| formula | space group | system | theory | remark | result | measured |
|---|---|---|---|---|---|---|
| Co6GeSi | R-3m | - | r2SCAN | - | net magnetic moment μ 1.09 μB per atom | - |
| Ga4AsP3 | P-43m | - | r2SCAN | - | calculated band gap 1.57 eV | GaP0.75As0.25 (alloy, F-43m): band gap 2.12 eV (300 K, indirect, single-crystal epitaxial film, optical measurement) |
| Al2Tl4SiTe2S5 | P-1 | - | r2SCAN | - | crystal density 5.22 g/cm3; decomposition energy (negative if stable) 31 meV per atom; cohesive energy 3.58 eV atom⁻¹ | - |
| Be2SiC2 | P42/nmc | interstitial hydrogen atom | the study of a defect (r2SCAN+rVV10, against HSE06's band edges) | - | energy of formation of the defect with the Fermi energy at the gap centre, in the growth limit that favours it 1.58 eV | - |
| Zr22UCaO24N16 | P1 | - | r2SCANh | - | mean atomic volume 14.4 Å3/atom | - |
| Ca2Hf3S8 | Pbam | - | r2SCAN | - | enthalpy of formation -1.99 eV atom⁻¹ | - |
| Rh2InNiO6 | R3 | - | r2SCAN | - | shear modulus of elasticity 63 GPa; Young's modulus of elasticity 171 GPa | - |
| MnP-type SnPd | - | compare: mixture | LDA against the same mixture relaxed again | - | formation energy with respect to competing phases (LDA) -42 meV per atom | - |
| ReFeP | Pnma | - | r2SCAN | - | enthalpy of formation -0.27 eV atom⁻¹ | - |
| Zr3TiO | Pm-3m | (211) surface | r2SCAN | - | surface energy σ 1.94 J/m2 | - |
| GaCsTe2 | I4/mcm | - | r2SCAN+rVV10 | - | calculated smallest direct gap 1.68 eV | - |
| Y5Gd3O12 | P1 | - | HSE06 | - | calculated smallest direct gap 5.44 eV | - |
| K7Cs | Fm-3m | - | r2SCAN | - | mean atomic volume 81.9 Å3/atom | - |
| Pt3La2CaAs3 | R-3c | - | r2SCAN | - | mean atomic volume 22.2 Å3/atom | - |
| Mo4W5Ta3 | C2/m | - | PBEsol | - | enthalpy of formation -0.12 eV atom⁻¹ | - |
| R-phase FeBiO3(10-14) surface | - | - | r2SCAN | - | surface energy σ 0.97 J/m2 | - |
| Co6FeMn5(132) surface | Cmmm | - | r2SCAN | - | vacuum work function 4.50 eV | - |
| Al8C3N4 | R-3m | without spin polarization | r2SCAN | - | mean atomic volume 10.9 Å3/atom | Al8C3N4 (R3m): volume 10.93 Å³/atom (diffraction) |
| BiAg2Y5 | I4/mcm | - | r2SCAN | - | crystal density 6.57 g/cm3; decomposition energy (negative if stable) 10 meV per atom; cohesive energy 4.02 eV atom⁻¹; density of states at the Fermi level 0.90 per eV per atom | - |
| W2HfO8 | C2/m | - | r2SCAN | - | bulk modulus B0 22 GPa | W2HfO8 (α, P213): bulk modulus 69 GPa (298 K) |
| Ta5Co2O14 | P42/mnm | - | r2SCAN | - | enthalpy of formation -2.72 eV atom⁻¹ | - |
| TiCa2O4 | Pbam | - | HSE06 | - | calculated band gap 4.33 eV | - |
| InBF4(101) surface | Pnma | - | r2SCAN+rVV10 | perhaps lowered by a distortion | surface energy σ 0.15 J/m2 | - |
| TaCu3Te2Se2(100) surface | F-43m | - | r2SCAN+rVV10 | - | VBM depth below vacuum 4.58 eV | - |
| V2TiC2 | Fddd | - | r2SCAN | - | shear modulus of elasticity 109 GPa; Young's modulus of elasticity 278 GPa | - |
| Zn12Mg17 | I-43m | - | r2SCAN | - | enthalpy of formation -0.07 eV atom⁻¹ | - |
| V3Al2CuAg2O12 | C2/c | - | r2SCAN+rVV10 | - | net magnetic moment μ 0.00 μB per atom | - |
| Sc2GaAlO6 | R3m | - | HSE06+D3 | - | calculated smallest direct gap 5.18 eV; crystal density 4.48 g/cm3 | - |
| TiO2 | P21/m | - | r2SCAN | - | mean atomic volume 11.6 Å3/atom | TiO2 (P42/mnm): volume 10.40 Å³/atom (diffraction) |
| Ga3FeZn8O9N3(110) surface | P1 | - | r2SCAN | - | surface energy σ 1.25 J/m2 | - |
| Lu2S3 | Fddd | - | r2SCAN | - | net magnetic moment μ 0.00 μB per atom | - |
| MgCuLiSe2(0001) surface | P3m1 | - | r2SCAN | - | surface energy σ 0.39 J/m2 | - |